First-principles data

1. TbRu2Sb in Fm-3m: DFT (r2SCAN) (remark: 4f levels left out) calculated band gap 0.00 eV
2. Cs2GeCl4 in Pnma: r2SCAN+rVV10 volume 33.1 Å³ per atom
3. Rb2PtF6 in P-3m1: DFT (r2SCAN) density 5.45 g/cm³, energy above competing phases -73 meV/atom, cohesive energy 3.77 eV/atom
4. SmAsO4 in I41/a: DFT (r2SCAN) (remark: without LO-TO splitting) highest zone-center phonon frequency 833 cm⁻¹ [expt.: SmAsO4 (I41/amd): highest zone-centre phonon = 879 cm⁻¹ (polarised Raman)]
5. Pb2BeO3 in R32: DFT (r2SCAN) density 6.39 g/cm³, energy above competing phases 102 meV/atom
6. AuBrCl2 in C222_1: rev-vdW-DF2 formation energy -0.26 eV per atom
7. TiN: r2SCAN, from the optical spectrum plasma energy of the free electrons 7.85 eV [expt.: plasma energy = 7 eV]
8. RbBr3 in P2/m: r2SCAN+rVV10 calculated least direct gap 1.47 eV